According to revTPSS, intermetallic W$_{2}$IrRu in P4/mmm has an E$_{f}$ of -0.11 eV/atom.
According to PBEsol, AgGaSe$_{2}$O$_{8}$ in C2/m has an E$_{f}$ of -0.83 eV/atom.
At the r2SCAN level, BaSrAgGe in R3m shows a (ρλ)_ab of 24.30 10⁻¹⁶ Ω m² and an out-of-plane (c-axis) ρλ product of 189.7 10⁻¹⁶ Ω m².
At the r2SCAN level, intermetallic MgZr$_{2}$Rh in P4mm (+1.5% axial strain in the [110] direction) (remark: without LO-TO splitting) shows a highest phonon wavenumber at q = 0 (without LO–TO splitting) of 284 1/cm.
At the RPA@PBEsol level, VOs in Pm-3m (remark: doubtful: it includes the strain energy of another functional's geometry) shows an E$_{f}$ of -0.24 eV/atom.
At the MACE-MPA-0 (machine-learned potential) level, the barium lutetium selenide BaLu$_{2}$Se$_{4}$ in Fd-3m shows an average volume per atom of 33.1 Å³/atom. Experimentally, BaLu2Se4 (Pnma) has a volume of 27.54 Å³/atom (293 K, diffraction).
According to rVV10, TiW$_{3}$S$_{5}$Te$_{3}$ in P3m1 has a DOS near E$_{F}$ (about ±0.4 eV) of 0.303 states/eV per atom, an arithmetic mean of the Voigt and Reuss shear moduli of 26.94 GPa, a Hill Young's modulus E$_{H}$ of 68.29 GPa, a C$_{11}$ of 143.5 GPa, a C$_{12}$ of 47.13 GPa and a C$_{13}$ of 13.83 GPa.
At the r2SCAN level, In$_{6}$As$_{2}$SeS$_{3}$ in C2 shows an average volume per atom of 22.9 Å³/atom.
At the PBEsol level, ZrHf2Ru3 in P4/mmm (on the lattice of ZrTi2Ru3) shows a DOS near E$_{F}$ (about ±0.2 eV) of 0.255 states/eV per atom, a polarization-averaged intraband plasma energy of 5.372 eV, a Drude ħω_p (ab-plane component) of 5.518 eV, a c-axis Drude plasma frequency of 5.067 eV, a mean ρ$_{0}$ × λ over crystal directions of 14.65 10⁻¹⁶ Ω m² and a (ρλ)_ab of 13.99 10⁻¹⁶ Ω m².
At the r2SCAN level, orthorhombic MgSiN2 in Pna21 (+2.4% uniaxial strain along [100]) shows a maximum first-shell bond length around nitrogen of 1.774 Å and an average Poisson strain of -0.603 %.
According to TM, Ba$_{2}$La$_{2}$O$_{2}$S$_{3}$ in C2/m has an average volume per atom of 25.4 Å³/atom.
According to optB86b-vdW, MoIr in Cmmm (remark: doubtful: it includes the strain energy of another functional's geometry) has an E$_{f}$ of -0.22 eV/atom.
At the PBEsol level, Pd3Cu5 in Cmmm (+2.4% uniaxial strain along [001]) shows a DOS near E$_{F}$ (about ±0.2 eV) of 0.432 states/eV per atom, an E$_{strained}$ − E$_{unstrained}$ of 1.632 meV/atom and a σ (uniaxial, tension positive) of 1.741 GPa.
According to r2SCAN, rock salt InP has a unit cell dimension a of 5.495 Å, a crystal density of 5.835 g/cm^3, a mean nearest-neighbour (NN) spacing of 2.748 Å, a minimum distance from In to its nearest neighbors of 2.748 Å and a maximum first-shell bond length around indium of 2.748 Å. Experimentally, InP (F-43m) has a density of 4.79 g/cm³ (theoretical density).
At the LDA+U level, NaBHfO$_{4}$ in I-4 shows a conduction-band effective mass of 0.59 mₑ.
According to PBEsol, Ga$_{3}$AlPN$_{3}$ in Pm has a Vickers hardness (empirical model) of 12.44 GPa, a longitudinal sound speed in the polycrystalline material of 7.248 km/s, a transverse sound velocity v$_{t}$ of the polycrystalline aggregate of 4.088 km/s and a θ$_{D}$ from the mean sound velocity of 575.5 K.